First-principles data

Co3NiGeSi3 in R3 by PET-OMat-S (machine-learned potential) -> bulk modulus 190 GPa
FeCoPtNi in Pmm2 by r2SCAN -> magnetic moment 1.5 μB per atom; vs measured: FeCoPtNi (alloy, Fm-3m): saturation moment per atom 1.452 μB (50 K, isothermal magnetization)
ZrSnSe4 in I-4, +4.5% equibiaxial strain in (110), other strain components zero by PBEsol -> mean distance to the nearest neighbour 2.545 Å, shortest distance from Sn to its first shell of neighbours 2.558 Å, longest distance from Sn to its first shell of neighbours 2.562 Å
wurtzite ZnS by PBEsol+D3(BJ) -> volume 19 Å³ per atom; vs measured: volume 19.81 Å³/atom (diffraction)